First-principles data

MgLi₂Br₄ (Cmmm, orthorhombic)
functional: HSE
lattice parameter a: 7.821 Å
b-axis length: 11.04 Å
unit cell dimension c: 3.860 Å
crystallographic density D_x: 3.565 g/cc
average nearest-neighbour interatomic distance: 2.689 Å
shortest center-to-vertex distance in the Br coordination polyhedron: 2.661 Å
experiment: a = 7.779, b = 11.043, c = 3.865 Å (318 K, neutron powder diffraction, on the paper's own axes)

Rh₂Cr₂C (R3̄m, rhombohedral)
functional: r²SCAN
lattice parameter a: 2.731 Å
unit cell dimension c: 26.07 Å
crystallographic density D_x: 9.523 g/cc
average nearest-neighbour interatomic distance: 2.200 Å

IrCo8 (I4/mmm), at 12 GPa
functional: GGA-PBEsol
lattice parameter a: 7.341 Å
unit cell dimension c: 3.462 Å
crystallographic density D_x: 11.81 g/cc
average nearest-neighbour interatomic distance: 2.390 Å
shortest center-to-vertex distance in the Co coordination polyhedron: 2.376 Å
largest Co–ligand distance in the first coordination shell: 2.515 Å

beta-stannous selenide, 2 GPa
functional: r2SCAN+rVV10
lattice parameter a: 4.204 Å
b-axis length: 11.52 Å
unit cell dimension c: 4.166 Å
crystallographic density D_x: 6.507 g/cc
average nearest-neighbour interatomic distance: 2.699 Å
shortest center-to-vertex distance in the Se coordination polyhedron: 2.699 Å
experiment: SnSe (orthorhombic, Pnma) at ambient pressure: density 6.18 g/cm³

Cd₆S₅Se (C222, orthorhombic)
functional: r²SCAN
lattice parameter a: 5.921 Å
b-axis length: 17.75 Å
unit cell dimension c: 5.921 Å
crystallographic density D_x: 4.876 g/cc
average nearest-neighbour interatomic distance: 2.554 Å

K2MnS2 (Ibam), +1.5% uniaxial strain along [100]
functional: r²SCAN
lattice parameter a: 6.967 Å
b-axis length: 12.59 Å
unit cell dimension c: 6.249 Å
crystallographic density D_x: 2.390 g/cc
average nearest-neighbour interatomic distance: 2.731 Å
shortest center-to-vertex distance in the S coordination polyhedron: 2.442 Å
experiment: K2MnS2 (Ibam): a = 6.932, b = 12.636, c = 6.179 Å (diffraction, on the paper's own axes)

Sc6Co3AsP2 (C2), at 5 GPa
functional: r²SCAN
lattice parameter a: 8.318 Å
b-axis length: 9.670 Å
unit cell dimension c: 5.164 Å
crystallographic density D_x: 5.024 g/cc
average nearest-neighbour interatomic distance: 2.494 Å
shortest center-to-vertex distance in the Sc coordination polyhedron: 2.606 Å

Zn₃SeTe₂ (C222, orthorhombic), (001) biaxial strain, ε = -0.75%
functional: HSE
lattice parameter a: 4.234 Å
b-axis length: 7.138 Å
unit cell dimension c: 9.564 Å
crystallographic density D_x: 6.093 g/cc
average nearest-neighbour interatomic distance: 2.603 Å
shortest center-to-vertex distance in the Zn coordination polyhedron: 2.545 Å